GGA-PBE run on Ta2NbSb (space group Ama2) finished: volume = 19 Å³ per atom
GGA-PBE run on Al₂InScO₆ (space group R3), point defect Al_Sc (q = 0), 40-atom cell finished: theoretical widest gap near the Fermi level = 3.305 eV, theoretical gap between filled and empty levels = 3.305 eV
GGA-PBE run on MnP-type PtSi (001) surface, 12.0 Å film finished: density of states within about 0.2 eV of the Fermi level = 0.299 states/eV per atom
revPBE run on InCuO₂ (space group P3m1) finished: volume = 15 Å³ per atom [experimental value: InCuO2 (R-3m): volume = 13.60 Å³/atom (diffraction)]
HSE06@PBE run on Ca₃S₂Se (11-20) surface (space group P-6m2), 10.0 Å film finished: ionization potential = 5.0 eV
GGA-PBEsol run on GaTlTe₂ (101) surface (space group I4/mcm), 10.5 Å film finished: electron affinity = 4.2 eV
SevenNet-0 (machine-learned potential) run on VInO₃ (space group Pnma) finished: volume = 11 Å³ per atom
PBE+D3(BJ) run on tolbachite (CuCl₂), point defect Au_Cu, 16.7% Au finished: lattice constant a = 7.039 Å, lattice constant b = 3.342 Å, lattice constant c = 6.700 Å, mean distance from the doped site to its 4 nearest neighbours = 2.337 Å, change in volume per atom = 3.265 %
r2SCAN meta-GGA run on ordered CdSe₀.₂₅Te₀.₇₅ (space group P3m1), point defect Bi_Te (site 1 of 3), 1 in 12 (remark: doubtful: the moment doesn't fit the electron count, so bands are partly filled on this k-mesh) finished: net spin moment of the cell = 0.778 μB, largest spin moment on one atom = 0.229 μB
GGA-PBEsol run on Ga₂CO (11-20) surface (space group R3m), 6.6 Å film finished: mean distance to the nearest neighbour = 1.912 Å, distance between the film's outermost nuclei = 5.417 Å, shortest distance between two atoms = 1.872 Å
DFT-LDA run on BiSb₃Se₆, 2D sheet finished: ionization potential = 5.9 eV
GGA-PBE run on CoCuGeSi (space group Pmn21), (010) surface, 11.3 Å film finished: mean distance to the nearest neighbour = 2.339 Å, distance between the film's outermost nuclei = 10.57 Å, shortest distance between two atoms = 2.255 Å